Computed values

Formula; Symmetry; Case; experimental value; Method; Result
ordered Hf1.5Zr0.5BiAs; P3m1; -; -; HSE06; theoretical E_gap 0.00 eV
L10 TiRh; -; -2% (001) biaxial strain; unstrained TiRh (P4/mmm): volume = 14.95 Å³/atom (diffraction); r2SCAN; volume per atom 14.5 A^3/atom
NbGeO4; I-4; lattice fixed to that of VGeO4; -; PBEsol+DMFT; theoretical E_gap 0.00 eV
LiHf2Cl6; P-31m; at 1 GPa; -; HSE06; volume per atom 21.3 A^3/atom
IrNi4Ag; P3m1; -; -; optB86b-vdW; volume per atom 12.6 A^3/atom
LiFeHfSnO6; R3; lattice fixed to that of LiFeHfTiO6; -; r²SCAN+rVV10; highest spin moment of any atom 4.041 μ_B
WO3; P-421m; -1.6% uniaxial strain along [001]; -; r2SCAN; average strain perpendicular to the loading direction 0.611 %
CaOsFeP2; I-4m2; -; -; LDA; N(E) within ~0.2 eV of E_F 0.398 states/eV per atom
GeSc2S2Te2; Imm2; -; -; r²SCAN+rVV10; volume per atom 24.8 A^3/atom
1T-PdTe2; -; -3% (10-10) biaxial strain; unstrained PdTe2 (P-3m1): volume = 23.90 Å³/atom (113 K, diffraction); r2SCAN; volume per atom 24.2 A^3/atom
WInCl6; F-43m; -; -; revTPSS; N(E) within ~0.2 eV of E_F 1.064 states/eV per atom
BeCu3O4; P-43m; -; -; HSE06; N(E) within ~0.2 eV of E_F 0.451 states/eV per atom